Simulation summary

Calculations on GaZrAg2 (space group Fm-3m) with r2SCAN yield a calculated band gap of 0.00 eV.

With HSE06, we obtain for AgF2 (space group I212121) a calculated Eg^dir of 2.75 eV. Measurements on AgF2 (alpha-AgF2, Pbca) find a band gap of 2.2 eV (ceramic, spectroscopic ellipsometry).

Calculations on Al2ZrO5 (space group Cmcm) with AFQMC on cohesion (with the RPA's size correction) yield a cohesive energy from auxiliary-field quantum Monte Carlo of 6.76 eV atom⁻¹ and a fraction of the cohesive energy due to electron correlation of 30 %.

Calculations on YAu3O6 (space group Pmmn) with r2SCAN yield a ρ of 9.12 g/cm^3, an energy relative to the most stable decomposition products of -22 meV atom⁻¹ and a cohesion energy of 4.28 eV atom⁻¹.

Calculations on AlIrMn2 (space group Pnma) with r2SCAN yield a largest atomic magnetic moment of 3.60 μ_B, a μ0M of 0.02 T, a spin polarization ratio at the Fermi energy (absolute value) of 15 % and an energetic preference for ferromagnetism over the lowest-lying alternative ordering of -169 meV per magnetic atom.

Calculations on Ga7Ge2 (space group P2/m) with r2SCAN yield a formation enthalpy of 0.05 eV atom⁻¹.

With r2SCAN+U, we obtain for Mo2ScFeMg2O8 (space group Pmma) a shear modulus of elasticity of 66 GPa and an E of 175 GPa.

With r2SCAN+U, we obtain for FeMoO4 (space group P-1) a magnetic moment per atom of 0.00 μB/atom.

Calculations on Ru3VSi2 (space group P-3m1) with r2SCAN yield a shear modulus of elasticity of 134 GPa and an E of 345 GPa.

Calculations on Ru2TiP3 (space group P21/c) with PET-MAD, harmonic, on a structure that the potential relaxed and DFT didn't yield a lowest zone-center optical phonon frequency (MLIP, imaginary shown as negative) of 87 cm⁻¹, a MLIP highest zone-center phonon frequency without the non-analytical correction of 436 cm⁻¹, a lowest vibrational wavenumber among modes that double the unit cell (machine-learned force field, negative when imaginary) of 59 cm⁻¹, a wavenumber of the largest imaginary mode from a machine-learned force field (written as negative, 0 if absent) of 0 cm⁻¹, a highest phonon frequency from a machine-learned interatomic potential of 436 cm⁻¹ and a MLIP-predicted mean phonon wavenumber of 244 cm⁻¹.

With r2SCAN+U, we obtain for Ag2Cu3O4 (space group C2/m) a largest atomic magnetic moment of 0.61 μ_B, a μ0M of 0.00 T, a spin polarization ratio at the Fermi energy (absolute value) of 0.00 % and an energetic preference for ferromagnetism over the lowest-lying alternative ordering of -32.5 meV per magnetic atom.

With r2SCAN, we obtain for MoMgO (space group Ima2) a formation enthalpy of -1.07 eV atom⁻¹.

Calculations on CaCu5O6 (space group P42/mmc) with r2SCAN+U yield a largest atomic magnetic moment of 0.65 μ_B, a μ0M of 0.00 T and an energetic preference for ferromagnetism over the lowest-lying alternative ordering of -101 meV per magnetic atom.

Calculations on ilmenite-type VMnO3 (space group P-1) with r2SCAN+U yield a shear modulus of elasticity of 68 GPa and an E of 179 GPa.

Calculations on Nb2FeO7 (space group P-1) with r2SCAN+U+rVV10 yield a ρ of 5.11 g/cm^3 and an energy relative to the most stable decomposition products of 102 meV atom⁻¹.

With r2SCAN, we obtain for VGdO4 (space group I41/amd) a calculated band gap of 3.38 eV.

Calculations on MgAgLaSe3 (space group Pnma) with r2SCAN+rVV10 yield a formation enthalpy of -1.47 eV atom⁻¹.

Calculations on AlMoYC (space group C2/m) with r2SCAN yield a formation enthalpy of -0.36 eV atom⁻¹.

With r2SCAN+U, we obtain for post-perovskite CoNaF3 an atomic volume of 11.4 Å3/atom. As measured, CoNaF3 (Pnma) has a volume of 11.83 Å³/atom (293 K, diffraction).

Calculations on TiCuS2 (space group C2/m) with r2SCAN+rVV10 yield an atomic volume of 16.2 Å3/atom.

Calculations on Ni2FeGe3 (space group Pnma) with r2SCAN yield a formation enthalpy of -0.14 eV atom⁻¹.

Calculations on InBa2F7 (space group P212121) with r2SCAN yield a formation enthalpy of -3.68 eV atom⁻¹.

Calculations on GaPO4 (space group I41) with r2SCAN yield a calculated Eg^dir of 4.59 eV. In experiments on GaPO4 (P3121), the band gap is 7.1 eV.

With HSE06, we obtain for VOsNa2O6 (space group C2/m) a ρ of 6.08 g/cm^3 and an energy relative to the most stable decomposition products of 108 meV atom⁻¹.